DFT results

[PBEsol] BaSrScTaO6 (Cm): mean atomic volume = 13.4 Å3/atom
[HSE06] Cd2Hg2SSe2Te (Amm2): calculated Eg (direct) = 0.332 eV
[OFR2] Hf3CN2 (Immm): ΔEf = -1.77 eV atom⁻¹
[HSE06] ordered ZnSe0.6Te0.4 (C2/m, No. 12): calculated energy gap = 0.00 eV
[r2SCAN+D3(BJ)] Sb4Se3 (R-3m, No. 166), at 3 GPa: mean atomic volume = 26.4 Å3/atom
[HSE06] Ga2Al2N3P (Cmm2), +1.5% biaxial strain in the (001) plane: calculated energy gap = 0.92 eV
[HSE06] FeB-type TiSi (Pnma): lowest ω_opt(Γ) (< 0 if imaginary) = 177.2 cm-1
[PET-MAD-S 1.6 (machine-learned potential)] CuRuMo (I4mm, No. 107): lowest ω_opt(Γ) (< 0 if imaginary) = 172.1 cm-1
[r²SCAN] ordered Cd0.4Hg0.4Zn0.2Se (R3m, No. 160), -1.2% biaxial strain in the (10-10) plane (remark: doubtful: the gap is so narrow that the bands may be crossed or inverted): calculated Eg (direct) = 0.119 eV
[r²SCAN] TeSeO6 (R-3, No. 148), +1.2% uniaxial strain along [0001]: a-axis lattice constant = 4.764 angstrom, c = 12.79 angstrom, density ρ = 5.996 g/cm3, average nearest-neighbor distance = 1.816 angstrom, d_min(O–first shell) = 1.799 angstrom, longest center-to-vertex distance in the O coordination polyhedron = 1.935 angstrom
[PBEsol] low cristobalite (silicon(IV) oxide): mean atomic volume = 14.8 Å3/atom; vs experiment: volume = 14.40 Å³/atom (338 K, diffraction)
[PET-MAD-S 1.6 (machine-learned potential)] SrLi4Sb2 (R-3m, No. 166): bulk modulus = 30 GPa
[GAM] IrKSe2 (P-3m1, No. 164): Debye temperature (elastic) = 244.7 K
[r²SCAN] In2Bi2S5O (P1, No. 1), -2.25% biaxial strain in the (010) plane, other dimensions held: average nearest-neighbor distance = 2.363 angstrom, d_min(O–first shell) = 2.103 angstrom, longest center-to-vertex distance in the O coordination polyhedron = 2.293 angstrom
[DD-r2SCANH] Ti2BiKO6 (P4mm, No. 99): calculated Eg (direct) = 4.655 eV; vs experiment: K0.5Bi0.5TiO3 (alloy, P4mm): optical gap = 3.01 eV (ceramic, direct-gap Tauc plot, UV-visible Tauc plot)
[HSE12s] Ag3Pt (Pm-3m, No. 221) (remark: without LO-TO splitting): highest Γ-point phonon frequency = 170 cm-1